Calculated properties

When elemental nitrogen [P63/mmc, hexagonal] (under uniaxial strain of +3% in the [11-20] direction) is calculated with r2SCAN+D3(BJ) (remark: without LO-TO splitting), the highest zone-center phonon is 2498 cm⁻¹. In experiments on unstrained N2 (Pa-3), the highest zone-centre phonon is 2328 cm⁻¹ (Raman).
We ran GGA-PBEsol on PbZnS2 [R-3m] (remark: without LO-TO splitting) and found that its highest zone-center phonon is 269 cm⁻¹.
We ran BEEF-vdW on the lithium cesium chloride Li2CsCl3 [Immm, orthorhombic] (remark: doubtful: the result may have an error that comes from the set-up or the analysis) and found that its lowest optical phonon at the zone centre (negative if imaginary) is -78.51 cm⁻¹.
We ran HSE on K2SCl4 [I4/mmm] (remark: without LO-TO splitting) and found that its highest zone-center phonon is 270 cm⁻¹.
We ran r²SCAN on strontium dialuminate [C2/c, monoclinic] and found that its theoretical smallest direct gap is 4.474 eV. Experimentally, SrAl4O7 (C2/c) has an optical gap of 5.11 eV (powder, doped with 15% Dy3+, combustion synthesis, UV absorption).
When ordered Cs0.5K0.5Br [R-3m, rhombohedral] (at p = 1 GPa) is calculated with TASK, the theoretical smallest direct gap is 7.758 eV.
We ran r²SCAN on the Zr-Pt-Cu-Ni compound Zr8Pt2CuNi [I4/mmm, tetragonal] and found that its formation energy is -0.47 eV per atom.
We ran BEEF-vdW on nickel monosilicide [Pmmn, orthorhombic] (+3% shear deformation between [010] and [100]) and found that its lowest optical phonon at the zone centre (negative if imaginary) is 168.7 cm⁻¹.
We ran GGA-PBEsol on Cs2CaMgP2 [P-4m2] and found that its lowest optical phonon at the zone centre (negative if imaginary) is 54.73 cm⁻¹, its mean electronic relative permittivity is 6.473, its mean lattice thermal conductivity at 300 K is 1.495 W/(m K), its lattice thermal conductivity across the c axis at 300 K is 1.835 W/(m K), its lattice thermal conductivity along the c axis at 300 K is 0.816 W/(m K) and its mean lattice thermal conductivity at 300 K with a single isotope of each element is 1.504 W/(m K).
We ran HSE on the rubidium sodium hydride RbNa2H3 [Immm, orthorhombic] and found that its electron effective mass is 0.67 electron masses.
We ran TM on Al4 As5 B1 [R3m, rhombohedral] and found that its electron effective mass is 0.12 electron masses.
We ran HSE on Hg1 Se2 Te3 Zn4 [R3m, rhombohedral] and found that its theoretical band gap is 1.09 eV.
When Mg2Pd3Zn [P4/mmm] is calculated with r2SCAN+rVV10, the volume is 14.9 Å³ per atom.
We ran PBE0 on Br1 H1 I1 K1 [Pm, monoclinic] and found that its theoretical smallest direct gap is 5.585 eV.
We ran HSE on Al2 As3 Ga2 Sb1 [R3m, rhombohedral] and found that its theoretical band gap is 0.72 eV.
We ran r²SCAN on C1 Ge5 Si6 [P31m, trigonal] and found that its theoretical band gap is 0.36 eV.
We ran r²SCAN on CsKH2 [R3m] (on the lattice of CsRbH2) and found that its mean distance to the nearest neighbour is 3.026 Å and its mean distance from the K site to its 6 nearest neighbours is 2.980 Å.
When Al6 N8 Si1 Zn1 [P-42m, tetragonal] is calculated with GGA-PBEsol (remark: without LO-TO splitting), the highest zone-center phonon is 842 cm⁻¹.
When the cadmium tungsten nitride CdWN2 [P63mc, hexagonal] is calculated with r2SCAN+SOC, the volume is 12.0 Å³ per atom.
We ran r2SCAN+SOC on the yttrium platinum germanide YPt3Ge [P4mm, tetragonal] and found that its formation energy is -0.95 eV per atom.
When B1 Hf1 Ni2 Rh3 Ti2 [Amm2, orthorhombic] is calculated with GGA-PBEsol, the formation energy is -0.75 eV per atom.
When the W-Ir compound W7Ir [Pm-3, cubic] is calculated with r²SCAN, the phonon-limited resistivity at 300 K is 34.1 μΩ cm.
We ran HSE on Al2 Ga2 N3 P1 [P3m1, trigonal] (remark: doubtful: it includes the strain energy of another functional's geometry) and found that its formation energy is -0.60 eV per atom.
When Ca1 Ga1 In1 S2 Te2 [P1, triclinic] is calculated with TASK (remark: doubtful), the electron effective mass is 0.61 electron masses.
We ran r²SCAN on rock-salt calcia (+3.6% shear deformation between [110] and [001]) and found that its mean distance to the nearest neighbour is 2.398 Å, its shortest distance from O to its first shell of neighbours is 2.398 Å and its longest distance from O to its first shell of neighbours is 2.398 Å.
We ran GGA-PBEsol on the lutetium osmium hydride LuOsH6 [R-3m, rhombohedral] and found that its volume is 7.7 Å³ per atom.
We ran r²SCAN on the Ag-Al compound AgAl [I41/amd, tetragonal] and found that its volume is 16.5 Å³ per atom. Experimentally, AgAl (R-3m) has a volume of 17.18 Å³/atom (diffraction).
When the silver zinc aluminum selenide AgZn2AlSe4 [I-42m, tetragonal] is calculated with optB86b-vdW, the electron effective mass is 0.10 electron masses.
When the Ag-Cu-Ga compound AgCuGa [Cc, monoclinic] is calculated with GGA-PBEsol, the density of states within about 0.2 eV of the Fermi level is 0.286 states/eV per atom, the Drude plasma energy (mean over directions) is 7.488 eV and the resistivity times mean free path, ρλ (mean over directions) is 9.405 10⁻¹⁶ Ω m².
When ordered Cd0.75Zn0.25Te [P3m1, trigonal] is calculated with HSE, the theoretical smallest direct gap is 1.564 eV.
We ran r²SCAN on Fr2Li3I2Br3 [C2/m] and found that its hole mass (harmonic mean over directions) is 1.223 m_e and its highest zone-centre vibration of the computed cell is 336.7 cm⁻¹.
When the Ti-Pt-Pd compound TiPtPd2 [P4/mmm, tetragonal] is calculated with r²SCAN, the volume is 14.8 Å³ per atom.